* Pt$_{7}$Sb (Fm$\bar{3}$m): PET-OMAD-S (machine-learned potential) atomic volume 15.6 Å³ per atom
* FePd$_{3}$Co$_{3}$Al (P$\bar{4}$m2): EAM (force field) atomic volume 13.3 Å³ per atom
* MgNiH$_{2}$ (P4/mmm), ε$_{biax}$ = +3% in the (001) plane: PBEsol atomic volume 8.6 Å³ per atom
* Ag3AsSe3 (R3c), +1.5% biaxial strain in the (0001) plane: PBEsol atomic volume 22.4 Å³ per atom; vs experimental value: unstrained Ag3AsSe3 (R3c): volume = 23.06 Å³/atom (diffraction)
* 1T-NiTe$_{2}$, ε$_{biax}$ = +2% in the (0001) plane: r²SCAN+rVV10 atomic volume 23.1 Å³ per atom; vs experimental value: unstrained NiTe2 (P-3m1): volume = 22.94 Å³/atom (diffraction)
* WMoS3Se (Cm), -0.75% biaxial strain in the (100) plane: r²SCAN+D3(BJ) atomic volume 18.4 Å³ per atom
* GdYN$_{2}$ (P$\bar{6}$m2), under 15 GPa: PET-OMat-S (machine-learned potential) atomic volume 16.0 Å³ per atom
* Al$_{2}$SnO$_{5}$ (Cmcm): MACE-MPA-0 (machine-learned potential) atomic volume 11.3 Å³ per atom
* CdZnIn$_{4}$O$_{8}$ (F$\bar{4}$3m), [001] axis strained uniaxially by +0.75%: r2SCAN atomic volume 13.4 Å³ per atom
* CoGa2O4 (Fd-3m): r2SCAN (remark: not the ground state) atomic volume 10.4 Å³ per atom
* face-centered cubic Ag, [110] axis strained uniaxially by +3%: PBEsol atomic volume 16.7 Å³ per atom; vs experimental value: unstrained Ag (Fm-3m): volume = 16.87 Å³/atom (diffraction)
* alpha-Ta2C (P-3m1), at 15 GPa: PET-MAD-S 1.6 (machine-learned potential) atomic volume 13.0 Å³ per atom; vs experimental value: Ta2C (P-3m1) at ambient pressure: volume = 13.77 Å³/atom (293 K, diffraction)
* Ga$_{2}$BAs$_{3}$ (P3m1): PBEsol atomic volume 19.6 Å³ per atom
* FePI (Pmn2$_{1}$), [010] axis strained uniaxially by +2%: PBEsol atomic volume 17.8 Å³ per atom
* CoAg$_{2}$Cu (P$\bar{6}$m2): PBE atomic volume 14.8 Å³ per atom
* NbMo$_{3}$S$_{7}$Se (P3m1): PBE+D3(BJ) atomic volume 17.8 Å³ per atom